{"compound": "In2AlSb2As", "space_group": "Imm2", "method": "r2SCAN+D3(BJ)", "calculated smallest direct gap [eV]": 0.513}
{"compound": "Ca₂NH", "space_group": "P3̄m1, #164", "system": "(112̄0) surface plane, 7.0 Å film", "method": "HSE06", "calculated smallest direct gap [eV]": 1.513}
{"compound": "TaPt₃", "space_group": "Pmmn, #59", "method": "PBEsol", "density of states within about 0.4 eV of the Fermi level [states/eV per atom]": 0.539}
{"compound": "AgO", "space_group": "P4₂/mmc, #131", "expt.": "AgO (C2/c): volume = 13.33 Å³/atom (diffraction)", "method": "MACE-MPA-0 (machine-learned potential)", "volume [Å³/atom]": 15}
{"compound": "ZrSiO4", "space_group": "F-43m", "system": "neutral Si vacancy, 24-atom cell, from the pure elements", "method": "SevenNet-l3i5 (machine-learned potential)", "defect formation energy [eV]": 13.9}
{"compound": "B3 AlAs", "expt.": "band gap = 2.15 eV (zincblende, 298 K)", "method": "PBE", "calculated band gap [eV]": 1.5}
{"compound": "ordered NaTa₀.₅Nb₀.₅O₃", "space_group": "R3, #146", "method": "r2SCAN", "remark": "doubtful", "hole mass (harmonic mean over directions) [m_e]": 4.045}
{"compound": "WTeO₆", "space_group": "P2₁, #4", "method": "MACE-MPA-0 (machine-learned potential)", "remark": "doubtful", "bulk modulus [GPa]": 123}
{"compound": "ordered Ta₀.₅Nb₀.₅S₂", "space_group": "P6₃/mmc, #194", "method": "optB88-vdW", "density of states within about 0.4 eV of the Fermi level [states/eV per atom]": 0.574}
{"compound": "Zr", "space_group": "Fm-3m", "expt.": "Zr (Im-3m): volume = 23.72 Å³/atom (diffraction)", "method": "PBE", "volume [Å³/atom]": 23}
{"compound": "WSSe", "space_group": "R3m, #160", "system": "2D sheet, 1 layer", "expt.": "WSSe (alloy, P63/mmc): optical gap = 1.77 eV (1 layer, micro-photoluminescence peak)", "method": "MS2", "calculated smallest direct gap [eV]": 1.852}
{"compound": "SrCaCrReO₆", "space_group": "F4̄3m, #216", "method": "PET-OMat-S (machine-learned potential)", "remark": "doubtful: the cell and its end members may not have kept one structure", "energy of mixing from Sr2CrReO6 and Ca2CrReO6 in the Fm-3m structure [meV/atom]": 2.210}
{"compound": "B1 PbSe", "system": "neutral antisite Se on the Pb sublattice, 32-atom cell", "method": "PBE", "net spin moment of the cell [μB]": 0.004, "largest spin moment on one atom [μB]": 0.001}
{"compound": "ScInAl2O6", "space_group": "R3", "system": "neutral In-on-Sc antisite, 40-atom cell, from the pure elements", "method": "r2SCAN", "defect formation energy [eV]": 5.0}
{"compound": "Ge2Sb2Se5", "space_group": "P-3m1", "system": "sheet, 1 layer", "method": "HSE06@PBE", "calculated smallest direct gap [eV]": 0.926}
{"compound": "BaPb3", "space_group": "R-3m", "system": "(0001) surface, 14.2 Å film", "method": "LDA", "density of states within about 0.2 eV of the Fermi level [states/eV per atom]": 0.445}
{"compound": "RbSrCO₃F", "system": "(112̄0) thin film, about 8 Å thick", "method": "HSE06@PBE", "calculated smallest direct gap [eV]": 5.237}
{"compound": "LiOH", "system": "2D sheet", "method": "revPBE", "ionization energy [eV]": 5.0}
{"compound": "ordered Mg₀.₅Cd₀.₅S", "space_group": "P3m1, #156", "system": "(112̄0) surface plane, 6.2 Å film", "method": "PBE", "electron affinity [eV]": 3.7}
{"compound": "ordered NbW₀.₅Mo₀.₅", "space_group": "P2/m, #10", "method": "AM05", "density of states within about 0.4 eV of the Fermi level [states/eV per atom]": 0.689}
{"compound": "In2AlP2Sb", "space_group": "I-4m2", "system": "Pb substituting for In, 1 in 10", "method": "r2SCAN+rVV10", "remark": "doubtful: it includes the strain energy of another functional's geometry", "substitution energy [eV]": 1.4}
{"compound": "Ti2HfCN2", "space_group": "Imm2", "system": "(010) surface, 8.7 Å film", "method": "PBE", "remark": "doubtful: it includes the strain energy of another functional's geometry", "surface energy [J/m2]": 1.3}
{"compound": "W₂CuAl₅", "space_group": "Cmmm, #65", "system": "Li incorporated on the Cu sublattice, under +1.6% of biaxial strain in the (110) plane, 1 in 4", "method": "PBE", "lattice constant a [Å]": 5.331, "lattice constant b [Å]": 5.435, "lattice constant c [Å]": 8.382, "mean distance from the doped site to its 12 nearest neighbours [Å]": 2.741, "change in volume per atom [%]": 0.024}
{"compound": "NiSi", "space_group": "Pmmn, #59", "method": "r2SCAN", "density of states within about 0.2 eV of the Fermi level [states/eV per atom]": 0.253, "mean Fermi velocity [10⁵ m/s]": 6.159}
{"compound": "luzonite-type In₀.₇₅Ga₀.₂₅As", "space_group": "P4̄3m, #215", "system": "neutral In vacancy, 32-atom cell", "method": "LDA", "remark": "doubtful", "net spin moment of the cell [μB]": 0.111, "largest spin moment on one atom [μB]": 0.006}
{"compound": "KYOS", "space_group": "Pmm2, #25", "method": "PBEsol", "energy of formation [eV/atom]": -2.1}
{"compound": "HfZr₄TaNbN₇", "space_group": "Cm, #8", "method": "PET-MAD-S 1.6 (machine-learned potential)", "shear modulus (Hill average) [GPa]": 104.5, "Young's modulus (Hill average) [GPa]": 271.4, "highest zone-centre vibration of the computed cell [cm⁻¹]": 519.9, "energy of mixing from HfZr4Nb2N7 and HfZr4Ta2N7 in the C2/m structure [meV/atom]": -1.034}
{"compound": "tetragonal γ-LiAlO₂", "system": "(001) surface plane, 6.3 Å film", "method": "PBE+D3(BJ)", "calculated smallest direct gap [eV]": 3.830}
{"compound": "Heusler Co₂MnGa", "space_group": "Fm3̄m, #225", "system": "(110) surface plane, 6.0 Å film", "method": "PBEsol", "net moment [μB/atom]": 1.1}
{"compound": "mixed-valence perovskite CsAuBr₃", "system": "(100) surface plane, 11.9 Å film", "method": "PBE", "mean distance to the nearest neighbour [Å]": 2.755, "distance between the film's outermost nuclei [Å]": 11.37, "shortest distance between two atoms [Å]": 2.428}
{"compound": "ordered MgS₀.₅Se₀.₅", "space_group": "P4/mmm, #123", "system": "(110) surface plane, 13.3 Å film", "method": "LDA", "remark": "doubtful: it includes the strain energy of another functional's geometry", "surface energy [J/m2]": 0.6}
{"compound": "α-PbF₂", "system": "(010) surface plane, 3.9 Å film", "method": "LAK", "ionization energy [eV]": 7.1}